Simulation summary

According to revTPSS, Ba3Zr2HfO9 (space group P-3m1, trigonal) has an average electron effective mass of 0.49 m0.

At the PBE+D3(BJ) level, AlBP2 (space group P-6m2, hexagonal) shows a density of 2.146 g/cm3, a mean nearest-neighbour distance of 2.094 Å, a unit cell dimension a of 3.627 Å, a c-axis lattice parameter of 6.776 Å and a mean P-site bond distance (CN = 3) of 2.094 Å.

At the PBE+D3(BJ) level, bismuth telluride (space group R-3m, rhombohedral) (+2% biaxial strain in (0001), no Poisson relaxation) (remark: doubtful: the gap is so narrow that the bands may be inverted) shows a hole effective mass mh* harmonically averaged over directions of 0.083 m0. As measured, unstrained Bi2Te3 (R-3m) has a hole mass of 0.21 m_e (300 K).

At the PBEsol level, B2 AuZn (space group Pm-3m, cubic) shows a density of 14.29 g/cm3, a mean nearest-neighbour distance of 2.706 Å, a unit cell dimension a of 3.124 Å and a mean Au-site bond distance (CN = 8) of 2.706 Å. When it is measured, a = 3.12 Å (B2).

According to PBEsol, Ba4Ti2PtO10 (space group Cmce, orthorhombic) has a maximum distance from O to its first-shell neighbors of 2.043 Å.

According to AM05, CdZn4Te5 (space group I-4m2) has a calculated minimum vertical band gap of 0.897 eV.

At the LDA level, WVN2 (space group P3m1, trigonal) (applied [1-100]–[11-20] shear of +5.4%) shows a calculated E_gap of 0.0 eV.

At the PET-MAD-S 1.6 (machine-learned potential) level, ZrMoCN (space group R3m) (remark: without LO-TO splitting) shows a highest Γ-point phonon frequency of 618 cm^-1.

According to HSE06, YScGaN3 (space group P3m1) (-2.4% biaxial strain in the (0001) plane) has a calculated E_gap of 1.7 eV.

According to PET-MAD-S 1.6+D3(BJ) (machine-learned potential), 3R-molybdenum diselenide (-3% biaxial strain parallel to (0001)) has a minimum optical phonon frequency ω_min at the Γ point (imaginary modes negative) of 165.4 cm^-1.

At the mBJ level, LiGeNO (space group Pca21, orthorhombic) shows a hole effective mass mh* harmonically averaged over directions of 1.087 m0.

According to PET-OMat-S (machine-learned potential), Ge2BiSbTeSe4 (space group Cm) (-1.2% biaxial strain in the (100) plane) has a strain energy of 1.922 meV atom⁻¹ and a ⟨σ∥⟩ (tension positive) of -0.830 GPa.

At the r2SCAN level, wurtzite CdO (space group P63mc) (+2% biaxial strain in the (11-20) plane) shows a volume per atom of 17 A^3/atom. As measured, unstrained CdO (Fm-3m) has a volume of 12.95 Å³/atom (diffraction).

At the r2SCAN level, Ag5CuSn2 (space group Pmm2) (-1% biaxial strain in the (010) plane) shows a N(E) within ~0.2 eV of EF of 0.267 states/eV per atom.

At the PBE level, pyrolusite (manganese dioxide) (remark: not the ground state) shows a net spin moment of 1.0 μ_B/atom.

According to PBE, Pb2LaIrO6 (space group R-3) has an electron spin polarization in an energy window around EF of -22.20 %.

At the LDA level, cubic perovskite strontium stannate shows a volume per atom of 13 A^3/atom. When SrSnO3 (Pnma) is measured, the volume is 13.07 Å³/atom (diffraction).

At the r²SCAN+rVV10 level, YScInN3 (space group Imm2, orthorhombic) (applied [001]–[100] shear of +3.6%) (remark: doubtful) shows a hole effective mass mh* harmonically averaged over directions of 0.622 m0.

At the PBEsol level, Sr2ScTaO6 (space group Amm2) (+1.8% shear strain between [001] and [100]) (remark: doubtful: the cell may not be fully relaxed) shows a mean nearest-neighbour distance of 2.120 Å, a shortest bond length from Ta to its first coordination sphere of 1.943 Å and a maximum distance from Ta to its first-shell neighbors of 2.043 Å.

At the PBEsol level, LaDyAl2O6 (space group R32, rhombohedral) shows a calculated E_gap of 0.0 eV.

According to PET-OMAD-S (machine-learned potential), PbZn2SSe2 (space group P-3m1, trigonal) (remark: without LO-TO splitting) has a highest Γ-point phonon frequency of 222 cm^-1.

At the GW (G0W0 from PBEsol) level, Au2WS4 (space group P-42m, tetragonal) shows a calculated E_gap of 1.3 eV.

According to HSE06@PBE, Ca2PbF6 (space group P-3m1, trigonal) (+1% biaxial strain parallel to (11-20)) has a calculated E_gap of 6.1 eV.

According to PBE, Pd2AuLi (space group Fm-3m, cubic) (remark: doubtful: it includes the strain energy of another functional's geometry) has a ΔHf of -0.2 eV atom⁻¹.